Ga3AlN2P2 (P3m1); PET-OMat-S (machine-learned potential); volume 16 Å³ per atom
NbMoCN (R3m, no. 160), pressure: 5 GPa; optB86b-vdW; volume 11 Å³ per atom
Al3Ga2PAs4 (Imm2), at 2 GPa; optB88-vdW; volume 22 Å³ per atom
Sc2PtGa3 (P3m1, no. 156); DFT (LDA); volume 17 Å³ per atom
CdZn5S3Te3 (P3m1); vdW-DF3-opt1; volume 25 Å³ per atom
CsCl-type FeSi, under biaxial strain of +1% in the (110) plane; DFT (LDA); volume 10 Å³ per atom
ordered Si0.5Sn0.5 (Pmma, no. 51); PET-OMAD-S (machine-learned potential); volume 27 Å³ per atom
3R-WS2, pressure: 1.5 GPa; HSE06+D3(BJ); volume 16 Å³ per atom [experiment: WS2 (R3m) at ambient pressure: volume 17.74 Å³/atom (diffraction)]
ordered Cd0.25Hg0.75Te (R3m, no. 160); r2SCAN+D4; volume 35 Å³ per atom
TiNiCo5 (P4/mmm, no. 123); PET-OMat-S (machine-learned potential); volume 12 Å³ per atom
Hf4N (Pm-3m), -1.5% uniaxial strain along [001]; DFT-PBEsol; volume 18 Å³ per atom
NiAs-type PtSn, under biaxial strain of +0.8% in the (11-20) plane; WC; volume 21 Å³ per atom [experiment: unstrained PtSn (P63/mmc): volume 19.78 Å³/atom (diffraction)]
ordered Mg0.25Cd0.5Hg0.25Se (I-42m, no. 121), under biaxial strain of -1.2% in the (001) plane; DFT (LDA); volume 27 Å³ per atom
Au4O3 (I41/amd); MACE-MPA-0 (machine-learned potential); volume 17 Å³ per atom
PtPb2 (Fm-3m, no. 225); HSE12s+SOC; volume 25 Å³ per atom
Zr2TaNbGe2 (Immm), -1.5% biaxial strain in the (001) plane; PET-OMat-S (machine-learned potential); volume 18 Å³ per atom